Computed values

## zincblende AgCl
revPBE results
cell volume per atom: 28.6 Å³ per atom
experiment: AgCl (Fm-3m): volume 21.33 Å³/atom (diffraction)

## Ag2 Cr3 Se6 Te1 (space group P-62m)
MACE-MPA-0 (machine-learned potential) results
cell volume per atom: 20.5 Å³ per atom

## As1 In5 N2 P2 (space group I-4m2)
SevenNet-0 (machine-learned potential) results
cell volume per atom: 22.5 Å³ per atom

## ordered Zn0.5Cd0.5S0.5Se0.5 (space group I212121)
DFT (PBE) results
cell volume per atom: 24.6 Å³ per atom

## Ba2 O9 Sr1 Ti3 (space group P-3m1)
SevenNet-0 (machine-learned potential) results
cell volume per atom: 12.9 Å³ per atom

## ordered In0.5Ga0.25Al0.25Sb (space group Cm)
r2SCAN meta-GGA results
cell volume per atom: 32.0 Å³ per atom

## Au1 Cu1 (space group P-6m2)
MACE-MPA-0 (machine-learned potential) results
cell volume per atom: 15.4 Å³ per atom
experiment: Au1 Cu1 (P4/mmm): volume 14.39 Å³/atom (diffraction)

## SnSi2O6 (space group C2/c)
DFT (PBE) results
cell volume per atom: 12.6 Å³ per atom

## Al2 Ga1 (space group C2/m)
PET-OMAD-S (machine-learned potential) results
cell volume per atom: 16.5 Å³ per atom

## Mg3Cd (space group P63/mmc)
DFT (PBE) results
cell volume per atom: 21.8 Å³ per atom

## ordered Cd0.8Hg0.2Te0.2Se0.8 (space group Cm)
DFT (PBEsol) results
cell volume per atom: 29.5 Å³ per atom

## Cl2 Cs2 I4 Sn1 (space group I4/mmm)
DFT (PBEsol) results
cell volume per atom: 39.8 Å³ per atom

## As2 Ge1 Zn1 (space group R3m)
PET-MAD-S 1.6 (machine-learned potential) results
cell volume per atom: 22.8 Å³ per atom
experiment: As2 Ge1 Zn1 (I-42d): volume 22.40 Å³/atom (diffraction)

## B1 CsH
r²SCAN+D3(BJ) results
cell volume per atom: 31.4 Å³ per atom
experiment: volume 32.40 Å³/atom (diffraction)

## tetragonal perovskite KNbO3
DFT-LDA results
cell volume per atom: 12.4 Å³ per atom
experiment: volume 12.98 Å³/atom (diffraction)

## SnPbS2 (space group P4/mmm)
DFT (PBEsol) results
cell volume per atom: 24.8 Å³ per atom